Simulation summary

| Compound | Symmetry | System | Theory | Remark | Result | observed |
|---|---|---|---|---|---|---|
| Li4NH(001) surface | #88 | film thickness 7.4 Å | HSE06@PBE | - | electron affinity 1.32 eV | - |
| Ni2In3(0001) surface | #164 | film thickness 15.8 Å | PBEsol | - | density of states within about 0.2 eV of the Fermi level 0.362 states/eV per atom | - |
| rock-salt PbTe(001) surface | #225 | film thickness 6.4 Å | LDA | doubtful: it includes the strain energy of another functional's geometry | surface energy 0.29 J/m² | - |
| ZnO | P42/mnm | (100) surface, 8.3 Å film | LDA | - | ionization potential 5.89 eV | ZnO (P63mc): ionisation energy 7.47 eV |
| K2ReICl5 | #107 | - | r2SCAN | doubtful: it includes the strain energy of another functional's geometry | energy of formation -1.43 eV per atom | - |
| MgZnSe2 | P3m1 | (11-20) surface, 6.2 Å film | r2SCAN+D4 | - | ionization potential 6.21 eV | - |
| ordered In0.75Ga0.25Se | #8 | two-dimensional (2D) nanosheet, 1-layer slab | HSE06@PBE | - | calculated smallest direct gap 2.382 eV | - |
| ordered Mg0.25Cd0.5Zn0.25S(11-20) surface | #156 | film thickness 6.0 Å | PBEsol | - | surface energy 0.46 J/m² | - |
| Ni2Cu3(110) surface | #139 | film thickness 7.0 Å | MEAM (force field) | - | surface energy 1.53 J/m² | - |
| cerussite (PbCO3) | - | (010) face, film thickness 10.3 Å | PBEsol | - | electron affinity 3.40 eV | - |
| InGa3Al2P6 | P1 | neutral P vacancy (site 6 of 6), 24-atom cell, from the pure elements | PBEsol+D3 | doubtful: it includes the strain energy of another functional's geometry | defect formation energy 3.59 eV | - |
| ordered WS0.25Se1.75 | #156 | Ta_W center (site 3 of 4), 1 out of 12 | PBE+D3(BJ) | - | calculated gap between filled and empty levels 0.000 eV | - |
| CrB-type ZrSi | - | - | PET-MAD-S 1.6 (machine-learned potential) | - | volume 17.7 Å³ per atom | volume 17.49 Å³/atom (diffraction) |
| SnGe2SeTe2(010) surface | #8 | film thickness 8.5 Å | PET-OMat-S (machine-learned potential) | - | surface energy 0.17 J/m² | - |
| In4N3P | P-43m | neutral P interstitial, 32-atom cell, from the pure elements | PBEsol | - | defect formation energy 1.50 eV | - |
| ordered WSe1.5S0.5 | #8 | two-dimensional (2D) nanosheet, 1-layer slab | HSE06@PBE | - | electron affinity 3.17 eV | - |
| WC-type NbN(11-20) surface | - | film thickness 8.9 Å | PBEsol | doubtful: it includes the strain energy of another functional's geometry | surface energy 3.19 J/m² | - |
| antiperovskite Y3TlC | - | - | optB88-vdW | - | volume 23.5 Å³ per atom | - |
| SnPtSe4 | #10 | In_Sn center, 1 out of 4 | SevenNet-l3i5 (machine-learned potential) | doubtful: it includes the strain energy of another functional's geometry | substitution energy 0.03 eV | - |
| Fe2Ni | #164 | - | PBE | - | density of states within about 0.2 eV of the Fermi level 1.240 states/eV per atom; mean Fermi velocity 2.683 10⁵ m/s; spin polarisation near the Fermi level -48.68 %; largest spin moment on one atom 2.452 μB | - |
| Sb2Te3 | #62 | two-dimensional (2D) nanosheet, 1-layer slab | PBE+D3(BJ) | - | electron affinity 4.01 eV | - |
| AlCl3 | #12 | two-dimensional (2D) nanosheet, 5-layer stack | PET-OMat-S+D3(BJ) (machine-learned potential) | - | cleavage energy 0.20 J/m² | - |
| ordered In0.25Ga0.25Al0.5N(010) surface | #8 | film thickness 6.5 Å | PBE0@PBE | - | calculated smallest direct gap 3.384 eV | - |
| YInScAlN4 | Cm | - | PBE | - | volume 14.8 Å³ per atom | - |